Simulation summary

- Cd5Sn3Se8 (R-3m), (0001) in-plane biaxial strain of +1.5%: optPBE-vdW V/N 26.0 Å³/atom
- Fr2RbK3H6 (Cm): PET-MAD-S 1.6 (machine-learned potential) V/N 27.4 Å³/atom
- ScGa2N3 (Imm2): r²SCAN V/N 12.4 Å³/atom
- TlCu2NbS4 (Ama2): SevenNet-0 (machine-learned potential) V/N 25.5 Å³/atom
- LiZrPtGa (F-43m): PET-MAD-S 1.6 (machine-learned potential) V/N 15.8 Å³/atom
- Al5P2AsSb2 (I-4m2): GAM V/N 24.9 Å³/atom
- 2H-NbS2 (P6_3/mmc), (0001) in-plane biaxial strain of +1.2%: rVV10 V/N 20.1 Å³/atom
- Sn3Cu2In (P-6m2): PBEsol V/N 21.1 Å³/atom
- Ga4AsSb3 (P-4m2): PBEsol (remark: doubtful: two programs disagree under PBEsol) V/N 27.1 Å³/atom
- ordered Cd0.25Zn0.75Se (R3m), (11-20) in-plane biaxial strain of +2.4%: r2SCAN+D3(BJ) V/N 24.5 Å³/atom
- CsInW2O8 (P-3m1): PBEsol V/N 20.3 Å³/atom
- Nb6Cu5Rh (C2/m): r²SCAN V/N 14.9 Å³/atom
- Sc3Sn (P6_3/mmc): LDA V/N 21.2 Å³/atom
- Ta5Zr (Cmmm): PET-OMat-S (machine-learned potential) V/N 19.0 Å³/atom
- HfSnZrSe5Te (Cm): rVV10 V/N 27.7 Å³/atom
- Al5N2As3 (Imm2): r²SCAN V/N 16.8 Å³/atom
- MgZrAuZn (F-43m): PBEsol V/N 17.7 Å³/atom
- Mg2BC2 (I4/mmm): HSE06 V/N 11.5 Å³/atom
- Al3GaPAsSb2 (Amm2): HSE06 V/N 25.3 Å³/atom
- Sc2BiSbO8 (Cmmm): PET-OMAD-S (machine-learned potential) V/N 12.4 Å³/atom
- Y2NiZnSi2 (Pmm2), at a pressure of 5 GPa: r2SCAN+rVV10 V/N 17.9 Å³/atom
- ZrTiAg (I4mm): r2SCAN+D3(BJ) V/N 18.8 Å³/atom
- beta-SeO2 (Pmc2_1): rVV10 V/N 14.7 Å³/atom [measured: SeO2 (P42/mbc): volume = 14.58 Å³/atom (139 K, diffraction)]
- NaLaIn2Cl6 (R3): PBEsol V/N 30.8 Å³/atom